Computed values

Ga2NP [P-3m1] by rev-vdW-DF2 => density of states within about 0.2 eV of the Fermi level 0.264 states/eV per atom
AgBiO2 (silver bismuth oxide) [P4mm] by vdW-DF-cx (remark: doubtful: it includes the strain energy of another functional's geometry) => energy of formation -0.66 eV/atom
HgNiO2 (mercury nickel oxide) [R-3m] by LDA (remark: doubtful) => density of states within about 0.4 eV of the Fermi level 0.442 states/eV per atom
CdZn2Te3 [P3m1], +2% uniaxial strain along [1-100] by r²SCAN (remark: doubtful) => mean electronic relative permittivity 7.828, long-wavelength refractive index (mean over directions) 2.798
ordered In0.75Ga0.25Se [P3m1] by PBEsol+D3(BJ) => calculated band gap 0.25 eV
Na4IrO4 (sodium iridium oxide) [I4/m] by GGA-PBEsol => largest spin moment on one atom 1.169 μB
ordered Sn0.75Si0.25C [P-43m] by RPBE => mean electron mass 0.45 m_e
NaLiGa2Se4 (sodium lithium gallium selenide) [C2221], uniaxially strained by +1.5% along [010] by GGA-PBEsol => hole mass (harmonic mean over directions) 0.700 m_e, energy relative to the unstrained cell 0.328 meV/atom, uniaxial stress, positive in tension 0.281 GPa
CsNaS (cesium sodium sulfide) [P4/nmm] by PET-OMAD-S (machine-learned potential) => volume 29.3 Å³/atom; vs experiment: volume = 30.43 Å³/atom (diffraction)
Heusler LuCu2In by RPBE => density of states within about 0.2 eV of the Fermi level 0.357 states/eV per atom, mean Fermi velocity 7.176 10⁵ m/s
ZrSiCSn [P3m1] by LAK (remark: doubtful: the cell's symmetry or starting geometry may have kept it from a lower structure) => density of states within about 0.2 eV of the Fermi level 0.467 states/eV per atom
lead selenide (PbSe), two-dimensional crystal by PET-MAD-S 1.6 (machine-learned potential) => lowest optical phonon at the zone centre (negative if imaginary) 138.6 cm⁻¹